r²SCAN gives Au4 Mg1 Mn1 Zn2 [P4/mmm, No. 123] an E_form of -0.36 eV/atom. PET-OMAD-S (machine-learned potential) gives Pt5Pd2Zn [I4/mmm] (+1.2% biaxial strain in the (100) plane) an elastic strain energy of 2.432 meV/atom and a mean in-plane normal stress in the tension-positive convention of 2.147 GPa. GFN1-xTB (tight binding) predicts that WNb2S4Se2 [P3m1] (+3% biaxial strain in the (0001) plane) (remark: doubtful: it relaxed to a cell whose proportions differ from the given one's by over 8%) has a mean atomic volume of 18.3 Å³/atom. TPSS gives Ba2 O6 Sb1 Tl1 [P4/mmm, No. 123] a calculated bandgap energy of 0.00 eV. r²SCAN predicts that Sn4GeSiC2 [Pm] (at 8 GPa) has a length of lattice vector a of 6.340 Å, a length of lattice vector b of 3.749 Å, a lattice parameter c of 6.786 Å, a density of 6.173 g/cc, a mean nearest-neighbour (NN) spacing of 2.080 Å and a shortest Sn–X distance (X in the first shell) of 2.185 Å. MN15-L gives face-centered cubic Rn a calculated minimum vertical band gap of 4.212 eV. rSCAN predicts that C3 Ge4 Si1 [I-42m, No. 121] (+1.5% biaxial strain in the (100) plane) has an elastic strain energy of 5.273 meV/atom and a mean in-plane normal stress in the tension-positive convention of 4.214 GPa. Experiment gives HfSe2 (1T, P-3m1) a smallest direct gap of 2.02 eV (reflectivity). RS-DDH gives HfSe2 [Pca21] a calculated minimum vertical band gap of 1.584 eV. MACE-MPA-0 (machine-learned potential) gives Co6 Mo1 Ti8 W1 [I4/mmm, No. 139] a second-order elastic constant C44 of 48.46 GPa, a polycrystalline Poisson's ratio ν (Hill average) of 0.366, an isotropic aggregate VP of 5.552 km/s, an aggregate shear-wave velocity VS of 2.554 km/s and a Debye temperature from elastic wave velocities of 356.4 K. HSE06 predicts that Au2 Ge1 S2 Se2 Sr1 [P1, No. 1] has an E_form of -0.77 eV/atom. TASK gives Al1 As8 Ga4 In3 [Pm, No. 6] a hole effective mass mh* harmonically averaged over directions of 0.180 m₀ and a median optical excitation energy of 4.763 eV. PBEsol gives Ca1 Ga3 Zn1 [I-4m2, No. 119] a second-order elastic constant C33 of 147.2 GPa, a second-order elastic constant C44 of 43.42 GPa, a polycrystalline Poisson's ratio ν (Hill average) of 0.245, an isotropic aggregate VP of 4.553 km/s, an aggregate shear-wave velocity VS of 2.647 km/s and a Debye temperature from elastic wave velocities of 329.2 K. MACE-MPA-0 (machine-learned potential) predicts that Al1 Bi2 O6 Ti1 [R3, No. 146] has a mean atomic volume of 12.1 Å³/atom. r²SCAN gives Ca1 Fe1 Ra1 S6 Sr1 [F-43m, No. 216] a density of 4.175 g/cc, a mean nearest-neighbour (NN) spacing of 2.555 Å, a length of lattice vector a of 9.857 Å and a mean first-shell distance ⟨R⟩ for the S site of 2.273 Å. optB88-vdW gives Al1 Ca1 In2 Mg1 [I-4m2, No. 119] an E_form of -0.27 eV/atom. RPA@r2SCAN predicts that B5AlN4P2 [R3] has an E_form of -0.62 eV/atom.